Calculated properties

| Compound | Space group | System | Theory | Remark | Result | observed |
|---|---|---|---|---|---|---|
| NaTl | Fd-3m | In substituting for Tl, 6.25% In | DFT-PBEsol | - | cell parameter a 7.467 angstrom; average of the 8 shortest interatomic distances from the doping site 3.215 angstrom; per-atom volume change ΔV/V0 -0.522 % | - |
| Sn2GeSiO8 | Cmm2 | - | DFT-PBE | - | computed minimum direct band gap 1.510 eV | - |
| (11-20)-oriented trigonal ordered Hg0.5Zn0.5S surface | P3m1 | 5.9 Å thick film | HSEsol | - | conduction band minimum below the vacuum level 3.86 eV | - |
| L11 CoPt | R-3m | - | DFT-PBEsol | - | volume 13.1 Å3/atom | CoPt (P4/mmm): volume = 13.34 Å³/atom (diffraction) |
| InGaSe2 | Cm | - | HSE06@PBE | - | computed energy gap 1.01 eV | - |
| (111)-oriented γ-Ni surface | - | 17.8 Å thick film | DFT-PBE | doubtful | net spin moment 0.59 μB per atom | - |
| Cd6SSe5 | Cm | neutral Se vacancy (site 5 of 5), 24-atom cell | DFT-r2SCAN | - | mean outward relaxation of the nearest neighbours around the defect -0.224 angstrom; maximum change in position of a host atom 0.931 angstrom | - |
| NaLiAl2Se4 | C2221 | (110) surface, 13.2 Å film | PBEsol+D3 | - | conduction band minimum below the vacuum level 2.83 eV | - |